Computed values

DFT (r2SCAN) run on Ru3O8 (space group P21/c) (remark: the magnetic order is undecided) finished: maximum magnetic moment on an individual atom = 0.91 Bohr magnetons, saturation magnetization = 0.08 T, Fermi-level spin polarization magnitude = 6 %, energy change from FM to the most stable non-FM ordering = -83 meV per magnetic atom
DFT (r2SCAN) run on V2GaSn (space group Fm-3m) finished: net magnetic moment μ = 0.00 μB per atom
r²SCAN+rVV10 run on Fe2CuAuP2 (space group No. 8) finished: density ρ = 9.44 g/cm^3, energy relative to competing phases = 132 meV/atom, cohesion energy = 4.35 eV per atom, density of states at the Fermi level = 0.30 per eV per atom
DFT (r2SCAN) run on LaV3SiBi (space group No. 25) finished: V/N = 20.8 A^3/atom
DFT (r2SCAN) run on LiV6O15 (space group Cm) finished: density ρ = 3.55 g/cm^3, cohesion energy = 5.79 eV per atom, density of states at the Fermi level = 0.094 per eV per atom
r²SCAN+rVV10 run on MnCoAsF (space group No. 129) finished: theoretical band gap Eg = 0.00 eV
DFT (r2SCAN) run on Mn4CN (space group No. 187) finished: density ρ = 6.22 g/cm^3, energy relative to competing phases = 200 meV/atom, cohesion energy = 4.31 eV per atom, density of states at the Fermi level = 0.46 per eV per atom
r²SCAN+rVV10 run on GeSb2S7 (space group No. 4) finished: net magnetic moment μ = 0.00 μB per atom
r²SCAN+rVV10 run on ZnMn2SiS5 (space group No. 4) finished: density ρ = 3.19 g/cm^3, energy relative to competing phases = 32 meV/atom, cohesion energy = 4.14 eV per atom
PBEsol+DMFT at 600 K, paramagnetic run on K3Na2Sr3Nb4Mo4O24 (space group No. 215) finished: DFT+DMFT mass enhancement factor = 1.50, γ per formula unit (DMFT) = 44.8 mJ/(mol K²), largest instantaneous local magnetic moment along one axis from DMFT = 1.73 Bohr magnetons, max. long-lived local moment mz (DMFT, PM phase) = 0.50 Bohr magnetons, DMFT spectral gap in the paramagnetic state = 0.0 eV
DFT (r2SCAN) run on RbLi(NO3)2 (space group No. 115) finished: density ρ = 1.61 g/cm^3, energy relative to competing phases = 72 meV/atom, cohesion energy = 3.86 eV per atom
r²SCAN+U+rVV10 run on Zn2CoF6 (space group No. 60) finished: enthalpy of formation = -2.51 eV per atom
r²SCAN+rVV10 run on YScTe3 (space group No. 194) finished: enthalpy of formation = -1.39 eV per atom
DFT (r2SCAN) run on ZrMnNi (space group No. 38) finished: stabilisation energy of spiral magnetic order with respect to the lowest-energy collinear order = 0.0 meV per magnetic atom, deviation from collinearity of the nearest mutually rotated spins in the spin spiral = 0.00 °, spin-spiral rotation angle per unit length = 0 ° per nm
r²SCAN+rVV10 run on Fe2Au5As3 (space group No. 139) finished: density ρ = 12.65 g/cm^3, energy relative to competing phases = 273 meV/atom, cohesion energy = 3.61 eV per atom, density of states at the Fermi level = 0.28 per eV per atom
hybrid DFT (HSE06) run on LiFePO4 (space group No. 62) finished: V/N = 10.4 A^3/atom [experiment: volume = 10.41 Å³/atom (diffraction)]